Computed values

Compound & Symmetry & System & Theory & Remark & Volume [Å³/atom] & experiment \\
\hline
SnPbTe$_{2}$ & P$\bar{1}$, #2 & - & r²SCAN+rVV10 & - & 32.9 & - \\
C$_{4}$Cl$_{3}$CoO$_{4}$Pb & R3, #146 & - & LDA+U & - & 17.6 & - \\
Sn$_{4}$InCo$_{2}$Au & P$\bar{3}$m1, #164 & - & GGA-PBEsol & - & 19.9 & - \\
Ce2O2Cl5 & Cmmm & -0.75% biaxial strain in the (010) plane & GGA-PBEsol & - & 25.9 & - \\
fergusonite NbYO$_{4}$ & - & - & r2SCAN meta-GGA & - & 12.3 & volume = 12.36 Å³/atom (diffraction) \\
BiInPd$_{4}$Mn$_{2}$ & R$\bar{3}$m, #166 & - & GGA-PBEsol & - & 16.5 & - \\
SrTa4O11 & P6322 & at 8 GPa & GGA-PBEsol & - & 12.5 & SrTa4O11 (P6322) at ambient pressure: volume = 13.05 Å³/atom (295 K, diffraction) \\
Zn$_{2}$NiSc$_{3}$ & P$\bar{3}$m1, #164 & at p = 12 GPa & r2SCAN meta-GGA & - & 15.8 & - \\
Ga$_{2}$Hf$_{5}$Ge$_{3}$ & R$\bar{3}$m, #166 & - & r2SCAN meta-GGA & - & 20.2 & - \\
K2UO4 & I4/mmm & +3% biaxial strain in the (100) plane & MACE-MPA-0 (machine-learned potential) & - & 19.3 & unstrained K2UO4 (I4/mmm): volume = 17.62 Å³/atom (diffraction) \\
Al$_{5}$Ni$_{2}$Hf & I4/mmm, #139 & -3% equibiaxial strain in (001) & optB88-vdW & - & 14.2 & - \\
AuSnP & C2 & - & SevenNet-0 (machine-learned potential) & doubtful: it relaxed to a cell whose proportions differ from the given one's by over 8% & 25.5 & - \\